Simulation summary

| Compound | Symmetry | Method | Remark | Result | measured |
|---|---|---|---|---|---|
| CsCl-type RuHf | - | optB86b-vdW | - | a 3.222 Å | a = 3.233 Å (diffraction) |
| CrB-type niobium monoboride | Cmcm, No. 63 | PBE0 | - | ΔH<sub>f</sub> -0.96 eV/atom | - |
| Fe<sub>2</sub>As (diiron arsenide) | P4/nmm, No. 129 | vdW-DF3-opt2 | - | C<sub>33</sub> 313 GPa; C<sub>44</sub> 23.5 GPa; C<sub>66</sub> 59.4 GPa | - |
| CdBiO<sub>2</sub>Cl | P2<sub>1</sub>/m, No. 11 | r2SCAN+rVV10 | - | cohesive energy (E<sub>c</sub>) 3.61 eV/atom | - |
| rock-salt titanium carbide | - | LDA | - | ΔH<sub>f</sub> -0.93 eV/atom | formation enthalpy -184.6 kJ/mol (NaCl type, 293 K) |
| AlI<sub>3</sub> (aluminum iodide) | P2<sub>1</sub>/c, No. 14 | vdW-DF3-opt2 | - | ΔH<sub>f</sub> -0.63 eV/atom | formation enthalpy -313.8 kJ/mol (298.15 K, evaluated thermochemical table) |
| Td-tungsten ditelluride | - | RPBE | it relaxed far from the starting structure; the same as without the splitting, since it is a metal in RPBE | highest Γ-point phonon frequency including LO-TO splitting 231 cm^-1 | - |
| FeSi-type osmium monosilicide | P2<sub>1</sub>3, No. 198 | B3LYP | - | a 4.825 Å | a = 4.729 Å |
| Ni<sub>5</sub>Pr | P6/mmm, No. 191 | revPBE | - | mean atomic volume 14.6 A^3/atom | volume 14.12 Å³/atom (diffraction) |
| rock-salt strontium telluride | Fm-3m, No. 225 | r2SCAN+D3 | - | ΔH<sub>f</sub> -2.06 eV/atom | - |
| C15 LaRh2 | Fd-3m | HSE06 | - | ΔH<sub>f</sub> -0.82 eV/atom | - |
| Ti2AlN | P63/mmc | r2SCAN+D3 | - | ΔH<sub>f</sub> -1.32 eV/atom | - |
| wulfenite (lead molybdate) | - | PBE | - | C<sub>33</sub> 84.6 GPa; C<sub>44</sub> 22.8 GPa; C<sub>66</sub> 31.9 GPa | C33 91.7 GPa (experiment of Coquin 1971), C44 26.7 GPa (wulfenite, 298 K), C66 34.8 GPa (single crystal) |
| δ-molybdenum mononitride | P6<sub>3</sub>mc, No. 186 | B3LYP | - | a 5.783 Å; lattice parameter c 5.651 Å | a = 5.725, c = 5.608 Å (hexagonal, superstructure cell with doubled axes) |
| CsCl-type IrY | - | RPBE | - | ΔH<sub>f</sub> -0.78 eV/atom | formation enthalpy -132 kJ/mol (powder, direct synthesis calorimetry at 1473 K) |
| SnGa<sub>4</sub>Ba<sub>4</sub>Se<sub>12</sub> | P-42<sub>1</sub>c, No. 114 | PBE0 | - | a 13.800 Å; lattice parameter c 6.528 Å | a = 13.607, c = 6.51 Å (tetragonal) |
| cubic perovskite potassium zinc fluoride | - | optB88-vdW | - | K<sub>0</sub> 78 GPa | bulk modulus 79.97 GPa (cubic perovskite, 295 K, adiabatic, from single-crystal elastic constants, ultrasonic pulse) |
| BiPdEr | F-43m, No. 216 | RPBE | - | K<sub>0</sub> 74 GPa | - |
| Pb<sub>4</sub>V<sub>2</sub>O<sub>21</sub>Se<sub>6</sub> | Fdd2, No. 43 | r2SCAN0 | - | theoretical band gap E<sub>g</sub> 4.65 eV | - |
| BaMgF<sub>4</sub> (barium magnesium fluoride) | Cmc2<sub>1</sub>, No. 36 | PBE+D3 | - | C<sub>33</sub> 94.4 GPa; C<sub>44</sub> 20.5 GPa; C<sub>66</sub> 29.9 GPa | - |
| demicheleite-(Br) (bismuth sulfobromide) | - | LAK | - | ΔH<sub>f</sub> -0.61 eV/atom | formation enthalpy -168 kJ/mol (give or take 0.02, at 298 K, from decomposition pressures) |
| UB2 | P6/mmm | vdW-DF3-opt2 | - | mean atomic volume 10.9 A^3/atom | volume 11.28 Å³/atom (diffraction) |
| alpha-silver gallium oxide | R-3m, No. 166 | r2SCAN0 | - | K<sub>0</sub> 171 GPa | bulk modulus 169 GPa (3-layer polytype, powder, synchrotron XRD to 9.7 GPa) |
| LiCaAlF<sub>6</sub> (LiCAF) | P-31c, No. 163 | BLYP | - | K<sub>0</sub> 64 GPa | - |